DFT results

intermetallic ScMoTcOs (space group F-43m) / r2SCAN / volume per atom: 15.5 Å^3/atom
AsCsO4Sr (space group P21/m) / r2SCAN / volume per atom: 19.9 Å^3/atom
GeP2PbSe6 (space group P21) / r2SCAN / volume per atom: 26.8 Å^3/atom
β-lithium aluminum hydride / PBE0 / volume per atom: 8.8 Å^3/atom; vs measured: LiAlH4 (P21/c): volume = 11.47 Å³/atom (diffraction)
antimony trifluoride (space group C2221) / r2SCAN+rVV10 / volume per atom: 16.5 Å^3/atom; vs measured: SbF3 (Ama2): volume = 16.76 Å³/atom (diffraction)
Ge2Se3 (space group Cmc21) / r2SCAN+rVV10 / volume per atom: 29.0 Å^3/atom
As2BaO8Zr (space group C2/m) / r2SCAN / volume per atom: 16.1 Å^3/atom
GeWO4 (space group Cc) / r2SCAN+D4 / volume per atom: 12.9 Å^3/atom